| Formula | Symmetry | System | Method | Result | lab value |
|---|---|---|---|---|---|
| cubic Rb4ZrSe4 (rubidium zirconium selenide) | P-43m | - | GGA-PBEsol | lattice parameter a 6.925 Å; volumetric mass density 3.746 g/cm³; mean nearest-neighbour distance 2.944 Å; shortest Zr–X distance (X in the first shell) 2.527 Å; longest Zr bond length in the first coordination shell 2.527 Å | - |
| Ruddlesden-Popper Sr2ZrO4 | I4/mmm | - | r²SCAN | lattice parameter a 4.123 Å; lattice parameter c 12.78 Å; volumetric mass density 5.051 g/cm³; mean nearest-neighbour distance 2.172 Å; shortest Zr–X distance (X in the first shell) 2.061 Å; longest Zr bond length in the first coordination shell 2.110 Å | - |
| rhombohedral CuInO2 (copper indium oxide) | R3m | ε_[11-20] = +1.5%, uniaxial | GGA-PBE | lattice parameter a 3.444 Å; lattice parameter c 16.31 Å; volumetric mass density 6.157 g/cm³; mean nearest-neighbour distance 2.042 Å; shortest In–X distance (X in the first shell) 2.122 Å; longest In bond length in the first coordination shell 2.141 Å | - |
| tetragonal Ca5Ge3H | I4/mcm | - | GGA-PBE | lattice parameter a 7.756 Å; lattice parameter c 14.51 Å; volumetric mass density 3.191 g/cm³; mean nearest-neighbour distance 2.576 Å; shortest Ge–X distance (X in the first shell) 2.581 Å; longest Ge bond length in the first coordination shell 3.878 Å | a = 7.722, c = 14.66 Å |
| tetragonal WO3 (tungsten oxide) | P4/nmm | under biaxial strain of -3% in the (110) plane | GGA-PBE | lattice parameter a 5.274 Å; lattice parameter c 3.878 Å; volumetric mass density 7.143 g/cm³; mean nearest-neighbour distance 1.818 Å; longest W bond length in the first coordination shell 1.915 Å | unstrained WO3 (P21/c): density = 7.16 g/cm³ (crystalline, approximate); unstrained WO3 (tetragonal, P4/nmm): a = 5.25, c = 3.915 Å (above 700 °C) |
| rhombohedral HfSi4CGe4 | R3m | - | r²SCAN | lattice parameter a 3.574 Å; lattice parameter c 52.18 Å; volumetric mass density 5.120 g/cm³; mean nearest-neighbour distance 2.262 Å; shortest Hf–X distance (X in the first shell) 2.729 Å; longest Hf bond length in the first coordination shell 2.839 Å | - |
| hexagonal ordered PdTe0.5Se0.5 | P-6m2 | pressurized to 3 GPa | GGA-PBEsol | lattice parameter a 4.237 Å; lattice parameter c 17.34 Å; volumetric mass density 7.751 g/cm³; mean nearest-neighbour distance 2.492 Å; shortest Te–X distance (X in the first shell) 2.446 Å; longest Te bond length in the first coordination shell 2.575 Å | - |
| orthorhombic ordered Hf0.25Zr0.25Ti0.5O2 | Pmmm | - | GGA-PBE | lattice parameter a 3.124 Å; b-axis lattice constant 6.733 Å; lattice parameter c 6.769 Å; volumetric mass density 5.755 g/cm³; mean nearest-neighbour distance 2.018 Å | - |
| trigonal HfTi2Mo3N6 (hafnium titanium molybdenum nitride) | P3m1 | under biaxial strain of +0.8% in the (0001) plane | r²SCAN | lattice parameter a 2.933 Å; lattice parameter c 16.63 Å; volumetric mass density 8.658 g/cm³; mean nearest-neighbour distance 2.171 Å; shortest Ti–X distance (X in the first shell) 2.116 Å; longest Ti bond length in the first coordination shell 2.148 Å | - |
| orthorhombic In2AlAsSb2 | Imm2 | under biaxial strain of +2.4% in the (100) plane | r²SCAN | lattice parameter a 4.354 Å; b-axis lattice constant 13.66 Å; lattice parameter c 6.405 Å; volumetric mass density 5.014 g/cm³; mean nearest-neighbour distance 2.657 Å; shortest Al–X distance (X in the first shell) 2.558 Å | - |
| Sr2HfZrO6 | C2/m | - | GGA-PBEsol | lattice parameter a 9.970 Å; b-axis lattice constant 5.779 Å; lattice parameter c 5.799 Å; volumetric mass density 6.605 g/cm³; mean nearest-neighbour distance 2.156 Å | - |
| rhombohedral ordered Mg0.5Zn0.5Se | R3m | - | GGA-PBEsol | lattice parameter a 4.084 Å; lattice parameter c 20.14 Å; volumetric mass density 4.242 g/cm³; mean nearest-neighbour distance 2.473 Å; shortest Mg–X distance (X in the first shell) 2.530 Å; longest Mg bond length in the first coordination shell 2.577 Å | - |